Simulation summary

PBEsol gives monoclinic Ta2Nb4S15 in Cm (remark: doubtful: the gap is so narrow that the bands may be inverted) an electron effective mass of 0.58 electron masses.
GFN1-xTB (tight binding) predicts that h-BN in P63/mmc (+3% biaxial strain in the (0001) plane) has an energy relative to the unstrained cell of 51.16 meV/atom and a mean in-plane stress, positive in tension of 27.89 GPa.
PET-MAD-S 1.6 (machine-learned potential) predicts that α-Sn in Fd-3m has a volume of 35.6 Å³ per atom. When Sn (Fd-3m) is measured, the volume is 34.19 Å³/atom (diffraction).
PBE+D3(BJ) gives 2H-SnS2 in P-3m1 (-2.4% biaxial strain in the (0001) plane) a volume of 21.9 Å³ per atom.
r2SCAN gives Mg2AgCd in Fm-3m (at 8 GPa) a density of states within about 0.2 eV of the Fermi level of 0.233 states/eV per atom and a mean Fermi velocity of 13.80 10⁵ m/s.
PBE gives hexagonal ordered Sn0.5Si0.5O2 in P6_3 (at 12 GPa) a hole mass (harmonic mean over directions) of 1.792 m_e.
PBE+D3(BJ) gives InGaTe2 in P-6m2 a formation energy of -0.28 eV per atom.
PBE predicts that GaAlN2 in R3m (R3m order with 25% unlike pairs) has a density of 4.612 g/cm³ and a mean distance to the nearest neighbour of 1.925 Å.
BLYP predicts that trigonal TiCrAlC in P3m1 (+3% uniaxial strain along [0001]) has a calculated band gap of 0.00 eV.
PBE predicts that trigonal HgTiNSb in P3m1 (at 8 GPa) has a change in volume of -15.19 %.
LDA predicts that O'3-NaNiO2 (-3.6% biaxial strain in the (001) plane, other dimensions held) has a magnetic moment of 0.25 μB per atom.
PBEsol gives rhombohedral Mg6ZnO7 in R-3m a formation energy of -2.57 eV per atom.
PW91 predicts that TiGeO4 in Pmmm (+2% uniaxial strain along [100], other dimensions held) has an electron effective mass of 0.40 electron masses.
LDA gives trigonal SnZrNb2S8 in P3m1 (+0.8% biaxial strain in the (0001) plane) a density of states within about 0.4 eV of the Fermi level of 0.356 states/eV per atom.
PBEsol gives tetragonal ordered SnTe0.5S0.5 in P4/mmm (on the lattice of Pb2TeS) a lowest optical phonon at the zone centre (negative if imaginary) of -123.7 cm⁻¹.
PET-OMat-S (machine-learned potential) predicts that orthorhombic VTa3Si4 in Pmmm has a shear modulus (Hill average) of 58.32 GPa, a Young's modulus (Hill average) of 156.8 GPa, a Poisson's ratio (Hill average) of 0.344, a longitudinal speed of sound in a polycrystal of 5.067 km/s, a transverse speed of sound in a polycrystal of 2.469 km/s and an elastic Debye temperature of 332.5 K.
GW (G0W0 from PBEsol) gives hexagonal MgY2Te4 in P-6m2 a calculated band gap of 2.04 eV.
PBEsol predicts that monoclinic LiAgP2S6 in C2 has an electron effective mass of 1.67 electron masses.
r2SCAN gives FeB-type TiSi in Pnma (+1.6% uniaxial strain along [010], other dimensions held) a mean distance to the nearest neighbour of 2.491 Å, a shortest distance from Si to its first shell of neighbours of 2.410 Å and a longest distance from Si to its first shell of neighbours of 2.752 Å.
PET-MAD-S 1.6+D3(BJ) (machine-learned potential) predicts that rhombohedral TiSi4C5 in R3m has a volume of 10.8 Å³ per atom.
PBEsol predicts that trigonal MnVP2 in P-3m1 has a density of states within about 0.2 eV of the Fermi level of 0.731 states/eV per atom, a mean Fermi velocity of 2.540 10⁵ m/s, a spin polarisation near the Fermi level of 10.31 % and a largest spin moment on one atom of 1.421 μB.
PBE+U predicts that CaV2As2O10 in Fdd2 has a lattice constant a of 11.92 Å, a lattice constant b of 16.88 Å and a lattice constant c of 7.500 Å.
r2SCAN predicts that cubic SrSi2 in P4_132 has an elastic Debye temperature of 371.9 K. Experimentally, it has a Debye temperature of 380 K (polycrystal, from elastic constants, quoted from Hashimoto et al.).
PBEsol gives TiZrO4 in R-3m a calculated band gap of 1.52 eV. As measured, TiZrO4 (alloy, Pbcn) has a band gap of 3.65 eV (diffuse reflectance at room temperature).